First-principles data

Crystal	Symmetry	System	observed	Theory	Remark	Result
AlGaN₂	P3m1	ε_[11̄00] = -0.5%, uniaxial	-	PBE	-	lattice parameter a 3.162 angstrom; cell parameter along the c axis 5.147 angstrom; D_calc 4.633 g/cm^3; average nearest-neighbor distance 1.920 angstrom; shortest N nearest-neighbour distance 1.908 angstrom; longest N bond length in the first coordination shell 1.982 angstrom
rock-salt scandium monosulfide	Fm3̄m	-	a = 5.192 Å (Guinier powder X-ray diffraction), density = 3.59 g/cm³ (pycnometry)	PBEsol	-	lattice parameter a 5.146 angstrom; D_calc 3.755 g/cm^3; average nearest-neighbor distance 2.573 angstrom
Ga₅Al₃N₈	P3m1	-	-	r2SCAN	-	lattice parameter a 3.156 angstrom; cell parameter along the c axis 20.49 angstrom; D_calc 5.090 g/cm^3; average nearest-neighbor distance 1.914 angstrom
CsLiAu₂Cl₆	I4̄m2	pressure: 1.5 GPa	-	r2SCAN	-	lattice parameter a 7.181 angstrom; cell parameter along the c axis 10.55 angstrom; D_calc 4.558 g/cm^3; average nearest-neighbor distance 2.588 angstrom; shortest Cs nearest-neighbour distance 3.605 angstrom; longest Cs bond length in the first coordination shell 3.666 angstrom
Pt₃NiGeSi₃	Pm	pressure: 4 GPa	-	PBEsol	-	lattice parameter a 5.422 angstrom; b 3.550 angstrom; cell parameter along the c axis 5.905 angstrom; D_calc 11.70 g/cm^3; average nearest-neighbor distance 2.367 angstrom; shortest Pt nearest-neighbour distance 2.336 angstrom
FeI₃O₉	P6₃	ε_[0001] = +1.6%, uniaxial	unstrained FeI3O9 (phase not stated): density = 4.8 g/cm³ (293 K)	PBE	not the ground state	lattice parameter a 9.302 angstrom; cell parameter along the c axis 5.496 angstrom; D_calc 4.681 g/cm^3; average nearest-neighbor distance 1.851 angstrom; shortest O nearest-neighbour distance 1.801 angstrom; longest O bond length in the first coordination shell 2.042 angstrom
NiAs-type titanium arsenide	-	-	a = 3.64, c = 6.15 Å (β, NiAs type)	PBEsol	-	lattice parameter a 3.612 angstrom; cell parameter along the c axis 6.067 angstrom; D_calc 5.950 g/cm^3; average nearest-neighbor distance 2.578 angstrom; shortest As nearest-neighbour distance 2.578 angstrom; longest As bond length in the first coordination shell 2.578 angstrom
HfZrTi2N4	Pmmm	-1.2% biaxial strain in the (100) plane	-	PBEsol	-	lattice parameter a 3.129 angstrom; b 4.331 angstrom; cell parameter along the c axis 6.142 angstrom; D_calc 8.408 g/cm^3; average nearest-neighbor distance 2.166 angstrom; shortest Hf nearest-neighbour distance 2.165 angstrom